Calculated properties

1. Ta₆WPd (space group #139): r2SCAN+D3(BJ)-ATM volume 17.2 Å³ per atom
2. NiAs-type IrSn, -0.75% biaxial strain in the (11-20) plane: DFT-PBEsol volume 19.0 Å³ per atom [experiment: unstrained IrSn (P63/mmc): volume 19.05 Å³/atom (diffraction)]
3. Ga₂Al₂PAs₃ (space group #156), +2% uniaxial strain along [0001]: PBEsol+D3(BJ) volume 22.0 Å³ per atom
4. Sr2Sn2SeS3 (space group I4/mmm): DFT-PBEsol volume 26.0 Å³ per atom